ordered SrHf0.5Ti0.5O3 [P4/mmm, No. 123]; PBEsol; formation energy from the elements -3.3 eV atom⁻¹
bilayer strontium ruthenate [I4/mmm, No. 139], -1.5% strain applied along the [110] axis; SevenNet-l3i5 (machine-learned potential); V/N 14 Å^3/atom [experimental value: unstrained Sr3Ru2O7 (I4/mmm): volume = 12.96 Å³/atom (diffraction)]
TiWSi4 [Amm2], -1.2% biaxial strain in the (001) plane; TPSS; V/N 14 Å^3/atom
Pb2HfZrO6 [P4/mmm]; PBE (remark: doubtful: it includes the strain energy of another functional's geometry); formation energy from the elements -2.6 eV atom⁻¹
LiCu2Al2 [P4/nmm, No. 129]; SevenNet-l3i5 (machine-learned potential) (remark: without LO-TO splitting); maximum zone-center phonon frequency (no LO-TO splitting) 367 1/cm
HfSn3Se8 [P2/m, No. 10]; PBE+D3(BJ); V/N 25 Å^3/atom
lanthanum diiodide, 2D sheet; r2SCAN; formation energy from the elements -1.8 eV atom⁻¹
stannous chloride, 2D sheet, lattice fixed to that of PbCl2; HSE06@PBE; calculated Eg (direct) 4.169 eV
tetragonal NbRu; PW91; N(E) within ~0.2 eV of EF 1.244 states/eV per atom; average vF 4.442 10⁵ m/s
ordered CdS0.5Se0.25Te0.25 [R3m, No. 160], -2% biaxial strain parallel to (0001); PBEsol; V/N 27 Å^3/atom
ordered Hf0.5Ti0.5Se2 [Cmmm, No. 65]; LDA; N(E) within ~0.2 eV of EF 0.165 states/eV per atom
Ti2W5 [Fmmm, No. 69], -0.75% strain applied along the [001] axis; PBEsol; N(E) within ~0.2 eV of EF 0.881 states/eV per atom; elastic strain energy 0.792 meV atom⁻¹; longitudinal stress in uniaxial tension (+) or compression (−) -2.017 GPa
WIrO4 [P-6m2]; vdW-DF-C09; N(E) within ~0.2 eV of EF 0.976 states/eV per atom
HfTi3N4 [R-3m]; PBEsol; formation energy from the elements -1.9 eV atom⁻¹
ordered W0.6Mo0.4N [P-6m2, No. 187], uniaxially strained by +1.6% along [11-20], zero transverse strain; LDA; N(E) within ~0.2 eV of EF 0.562 states/eV per atom
MgB2TiO6 [R-3, No. 148], -1.6% biaxial strain parallel to (11-20); PBE; V/N 9 Å^3/atom